Simulation summary

DFT-PBEsol predicts that rock-salt KCl (Fm-3m) (-3.6% biaxial strain in the (001) plane, other dimensions held) has an energy relative to the unstrained cell of 13.52 meV/atom and a mean in-plane stress, positive in tension of -2.271 GPa.
DFT-PBE predicts that Li$_{2}$SrTa$_{2}$O$_{7}$ (I4/mmm, no. 139) (-1.2% equibiaxial strain in (001)) has a lattice constant a of 3.926 Å, a lattice constant c of 18.77 Å, a density of 6.602 g/cm³, a mean distance to the nearest neighbour of 2.043 Å, a shortest distance from Li to its first shell of neighbours of 2.071 Å and a longest distance from Li to its first shell of neighbours of 2.071 Å. Experimentally, unstrained Li2SrTa2O7 (I4/mmm) has a = 3.95, c = 18.2 Å (diffraction).
HSE06@PBE predicts that ordered Ga$_{0.75}$Al$_{0.25}$As (I$\bar{4}$2m, no. 121) (under biaxial strain of +1.5% in the (100) plane, other dimensions fixed) has a theoretical smallest direct gap of 1.283 eV. As measured, Ga0.75Al0.25As (alloy, F-43m) has a band gap of 1.81 eV (film, 300 K, direct, reflectivity).
PET-OMAD-S (machine-learned potential) gives Ta$_{2}$NbC$_{3}$ (I4/mmm, no. 139) (under +3% shear between [100] and [001]) an energy relative to the unstrained cell of 3.350 meV/atom and a shear stress of 3.279 GPa.
MACE-MPA-0 (machine-learned potential) gives Pd$_{6}$GeSi$_{2}$ (P$\bar{6}$2m, no. 189) an elastic constant C44 of 83.12 GPa, a Poisson's ratio (Hill average) of 0.382, a longitudinal speed of sound in a polycrystal of 4.836 km/s, a transverse speed of sound in a polycrystal of 2.115 km/s and an elastic Debye temperature of 289.4 K.
DFT-r2SCAN predicts that InTe (Fm-3m) has a density of states within about 0.2 eV of the Fermi level of 0.469 states/eV per atom.
EAM (force field) gives TiMg (R$\bar{3}$m, no. 166) a volume of 20 Å³/atom.
DFT-PBEsol predicts that B2 AgSc has a bulk modulus of 95 GPa.
WC gives Ruddlesden-Popper Sr2ZrO4 (I4/mmm) (-1.6% uniaxial strain along [001]) a hole mass (harmonic mean over directions) of 1.450 m_e, an energy relative to the unstrained cell of 2.675 meV/atom and a uniaxial stress, positive in tension of -3.477 GPa.
HSE06@PBE gives Na2LiAlH6 (Fm-3m) (-2% uniaxial strain along [110]) a theoretical smallest direct gap of 3.866 eV.
MACE-MPA-0 (machine-learned potential) predicts that NbTaC2 (P4/mmm) has an elastic constant C44 of 165.3 GPa, a Poisson's ratio (Hill average) of 0.268, a longitudinal speed of sound in a polycrystal of 7.577 km/s, a transverse speed of sound in a polycrystal of 4.268 km/s and an elastic Debye temperature of 629.7 K.
DFT (LDA) gives Na$_{3}$InF$_{6}$ (Fm$\bar{3}$m, no. 225) (under 10 GPa) (remark: without LO-TO splitting) a top optical phonon of 685 cm-1.
PET-OMat-S (machine-learned potential) gives CuInSn (Cm, no. 8) (remark: without LO-TO splitting) a top optical phonon of 152 cm-1.
DFT (LDA) predicts that TiSiO$_{4}$ (Cmmm, no. 65) has a mean electron mass of 0.82 m_e.
DFT-PBE predicts that alpha-Zr (under uniaxial strain of -0.5% in the [0001] direction) has a volume of 23 Å³/atom. When unstrained Zr (P63/mmc) is measured, the volume is 23.28 Å³/atom (diffraction).
MS2 gives InNaO (P4/mmm, no. 123) (remark: doubtful: it includes the strain energy of another functional's geometry) an energy of formation of -1.0 eV/atom.
GW (G0W0 from PBE) predicts that wurtzite ZnS has a theoretical band gap of 3.2 eV. As measured, it has a band gap of 3.89 eV (2H).
PW91 predicts that Au2In3Sn (R3m) has a density of states within about 0.2 eV of the Fermi level of 0.357 states/eV per atom.
DFT-PBE predicts that WZ InP has a volume of 26 Å³/atom. Experimentally, InP (F-43m) has a volume of 25.03 Å³/atom (diffraction).
DFT (LDA) gives ScZnAlO$_{4}$ (R3m, no. 160) a hole mass (harmonic mean over directions) of 1.001 m_e.
DFT-PBE predicts that TiMoAl$_{4}$ (Amm2, no. 38) has a volume of 16 Å³/atom.
PW91 predicts that AlVO$_{4}$ (I$\bar{4}$m2, no. 119) (+0.5% equibiaxial strain in (100)) (remark: doubtful) has a mean electron mass of 0.43 m_e.
PET-OMat-S (machine-learned potential) gives AgSbSe$_{2}$ (P4/mmm, no. 123) (under uniaxial strain of +0.75% in the [110] direction) an energy relative to the unstrained cell of 0.310 meV/atom and a uniaxial stress, positive in tension of 0.568 GPa.
revTPSS predicts that ordered FeCuIn$_{0.5}$Al$_{0.5}$ (P$\bar{6}$m2, no. 187) has a net moment of 0.8 μB/atom.